Simulation summary

HfNbC (Pmn2_1, No. 31) by r2SCAN+SOC → energy of formation -0.7 eV per atom
MoTi4C5 (I4/m, No. 87) by DFT-LDA → density of states within about 0.2 eV of the Fermi level 0.304 states/eV per atom
boron nitride (Fmm2, No. 42), at p = 1.5 GPa by evGW0@r2SCAN → computed smallest direct gap 6.636 eV [measured: BN (hexagonal (layered), P63/mmc): smallest direct gap 6.42 eV (film, 300 K, photocurrent excitation spectroscopy)]
WCu2In (P4/mmm, No. 123) by DFT (PBEsol) → elastic constant C13 143.5 GPa, elastic constant C33 165.4 GPa, elastic constant C44 94.72 GPa, Drude plasma energy (mean over directions) 5.395 eV, Drude plasma energy (in the basal plane) 5.590 eV, Drude plasma energy (along c) 4.982 eV
MgRh2NiC (P4/mmm), -2.4% biaxial strain in the (110) plane by LAK → computed band gap 0.0 eV
Ta6GaSb (Pm-3, No. 200) by PET-OMat-S (machine-learned potential) (remark: without LO-TO splitting) → top optical phonon 211 cm⁻¹
SrLaSi2 (Pmc2_1, No. 26) by DFT (PBEsol) (remark: without LO-TO splitting) → top optical phonon 334 cm⁻¹
GaAl2N3 (P63mc), +0.5% biaxial strain in the (0001) plane by r2SCAN meta-GGA → strain normal to the (0001) plane -0.254 %
YVSe4 (I4_1/a, No. 88) by r2SCAN-L → volume 25 Å³ per atom
CaPbSeO6 (P312, No. 149) by r2SCAN meta-GGA → mean electron mass 0.41 electron masses
HfZr2C3 (P3m1, No. 156), biaxial ε_∥ = +1.6%, (0001) plane by r2SCAN meta-GGA → computed smallest direct gap 0.644 eV
BaSrRuCdO6 (Cm, No. 8) by HSE06 hybrid DFT (remark: doubtful) → computed band gap 0.9 eV